Calculated properties

When orthorhombic Li₂Mg₃H₈ (Cmce, orthorhombic) is calculated with r²SCAN, the principal component of the electric field gradient at the lithium site is 0.061 ×10²¹ V/m², the η of the EFG at Li is 0.24, the magnitude of the Li quadrupole coupling constant is 0.059 MHz and the highest-frequency Li NQR line is 0.030 MHz.
When rhombohedral Y₂ON (R3̄m, rhombohedral) is calculated with r²SCAN (remark: metallic, and in good metals electrons carry most of the heat), the κ_e (Wiedemann–Franz, 300 K) is 50 W m⁻¹ K⁻¹, the ratio of bulk modulus to shear modulus is 1.47, the longitudinal wave velocity is 7.17 km/s, the shear wave velocity is 4.28 km/s, the average elastic wave velocity v_m is 4.74 km/s, the Debye temp. is 582 K and the κ_ph,min is 1.5 W m⁻¹ K⁻¹.
When tetragonal Ba₂Ga₃Al₄Sn (P4̄m2, tetragonal) is calculated with r²SCAN, the product of resistivity and electron mean free path along the least favourable axis is 105 ×10⁻¹⁶ Ω m².
When half-Heusler MgNiBi (F-43m) is calculated with r²SCAN, the unscreened free-electron (Drude) plasma energy is 5.67 eV, the lowest-energy plasmon is 1.95 eV, the spectral width of the transmission window above the plasmon is 0.00 eV, the solar-weighted absorptance of an optically thick sample is 46 %, the visible light transmission (VLT) through a 10 nm film is 57 % and the mean interband ε″ (800–2500 nm) is 12.
When rhombohedral Bi₂MnPdO₆ (R3, rhombohedral) is calculated with r2SCAN+U, the C15 is 5.1 GPa.
When Au3HfTe4 (P-43m) is calculated with r2SCAN+rVV10, the DOS at E_F is 0.44 per eV per atom.
When cubic RuIrGaSi (F4̄3m, cubic) is calculated with r²SCAN, the volume-specific absorption cross-section σ_abs/V of a small sphere in H₂O (400–700 nm) is 13 μm²/μm³ and the volume-specific absorption cross-section σ_abs/V of a small sphere in H₂O (700–1350 nm) is 6.9 μm²/μm³.
We ran r²SCAN on triclinic Gd₂Cu(SO₄)₂(TeO₃)₂ (P1̄, triclinic) and found that its V/N is 13.6 Å3/atom. In the lab, it shows a volume of 13.49 Å³/atom (100 K, diffraction).
We ran r2SCAN+U+rVV10 on trigonal TlNiAsBr₆ (P312, trigonal) and found that its magnitude of the Br quadrupole coupling constant is 198 MHz and its highest-frequency Br NQR line is 107 MHz.
When triclinic Er₂Cu(SO₄)₂(TeO₃)₂ (P1̄, triclinic) is calculated with r2SCAN+U (remark: 4f levels left out), the theoretical energy gap is 2.68 eV.
We ran r²SCAN on Mg2InN (Cmcm) and found that its DOS at E_F is 0.11 per eV per atom.
When tetragonal CeTa₄O₁₂ (I4/mmm, tetragonal) is calculated with r²SCAN, the in-plane (ab) electron effective mass is 13 m_0 and the electron effective mass along [001] is 15 m_0.
When hexagonal Ti₃V₂P₃ (P6₃/mcm, hexagonal) is calculated with r²SCAN, the optical reflectivity R at 450 nm is 50 %, the optical reflectivity R at 550 nm is 55 %, the optical reflectivity R at 633 nm is 60 % and the optical reflectivity R at 650 nm is 59 %.
When double perovskite Ba₂NdNbO₆ is calculated with r²SCAN (remark: 4f levels left out), the band gap pressure coefficient is 17.2 meV/GPa, the theoretical band gap volume deformation potential is -2.33 eV, the theoretical direct-gap volume deformation potential a_V is -2.93 eV and the modulus of hydrostatic compression is 135 GPa.
We ran r²SCAN on NiPtP (Pmn21) and found that its volume-specific absorption cross-section σ_abs/V of a small sphere in H₂O (400–700 nm) is 14 μm²/μm³ and its volume-specific absorption cross-section σ_abs/V of a small sphere in H₂O (700–1350 nm) is 5.7 μm²/μm³.
We ran r²SCAN on hexagonal Sc₂Cu₃Al (P6₃/mmc, hexagonal) and found that its formation energy from the elements is -0.38 eV atom⁻¹.